First-principles data

lautite (AsCuS), (010) facet, 3.8 Å film
functional: WC
vacuum work function: 5.0 eV

(110) orthorhombic F3ISn2 surface (Cmcm, No. 63), 12.2 Å film
functional: PBEsol
calculated lowest direct band-gap energy E_dir: 2.635 eV

cubic AgAl3 (Pm-3m, No. 221)
functional: MACE-MPA-0 (machine-learned potential)
θ_D from elastic constants: 203.6 K

GaAl2P2As (P3m1), (11-20) surface, 5.9 Å film
functional: PBEsol
CBM depth below vacuum: 5.2 eV

(010) orthorhombic CuGe2Ir surface (Pnnm, No. 58), 9.8 Å film
functional: PW91
vacuum work function: 4.4 eV

brucite H2MgO2
functional: rev-vdW-DF2
average volume per atom: 8 Å3/atom
lab value: volume 8.20 Å³/atom (diffraction)

wurtzite MgO (P63mc, No. 186), neutral vacant Mg site (VMg), 36-atom cell
functional: r2SCAN
total spin moment m_s of the cell: 2 Bohr magnetons
maximum site-projected spin moment: 0.386 Bohr magnetons

monoclinic ordered Ta0.75Nb0.25N (C2, No. 5)
functional: AM05
average volume per atom: 11 Å3/atom